Task: estimate the r²SCAN result for Nb5N6 (C2/m).
Answer: bulk modulus B 287 GPa

Task: estimate the r²SCAN result for Be1 Co1 Ni1 Si1 (P21, monoclinic).
Answer: bulk modulus B 198 GPa

Q: What does r²SCAN give for Co2 In1 Sn1 W4 (Cmcm, orthorhombic)?
A: The bulk modulus B is 176 GPa.

Task: estimate the r²SCAN result for In1 Zr8 (I4/mmm, tetragonal).
Answer: bulk modulus B 94 GPa

Task: estimate the r²SCAN result for In2 Rh2 Sn1 (P-3m1, trigonal).
Answer: bulk modulus B 135 GPa

Task: estimate the r2SCAN+U result for LiMoO2 (Pmmn).
Answer: bulk modulus B 114 GPa

Task: estimate the r2SCAN+rVV10 result for Al1 Cs1 N5 Si2 W1 (P3, trigonal).
Answer: bulk modulus B 44 GPa

Q: What does r2SCAN+U+rVV10 give for CuV2O6 (P-1)?
A: The bulk modulus B is 45 GPa.

Q: What does r²SCAN give for Be1 C2 N4 Zn1 (I212121, orthorhombic)?
A: The bulk modulus B is 96 GPa.

Q: What does r²SCAN give for Hf2 I1 Lu1 O5 (P21/c, monoclinic)?
A: The bulk modulus B is 57 GPa.

Q: What does r²SCAN give for Cr2 O9 Te3 (P-3c1, trigonal)?
A: The bulk modulus B is 25 GPa.

Q: What does r²SCAN give for Pb2CoTaO6 (Fm-3m)?
A: The bulk modulus B is 195 GPa.

Task: estimate the r2SCAN+D4 result for Sb4 Te7 (R-3m, rhombohedral).
Answer: bulk modulus B 27 GPa

Task: estimate the r²SCAN result for Y2Si4N7 (P1).
Answer: bulk modulus B 142 GPa

In experiments on As2O3 (P21/c), the bulk modulus is 21 GPa (synchrotron powder diffraction in helium to 30 GPa).
Task: estimate the r²SCAN result for claudetite II (As2O3).
Answer: bulk modulus B 15 GPa

Measurements on Sb2 Te3 (R-3m) find a bulk modulus of 44.8 GPa (single crystal).
Q: What does r2SCAN+rVV10 give for Sb2 Te3 (P21/c, monoclinic)?
A: The bulk modulus B is 18 GPa.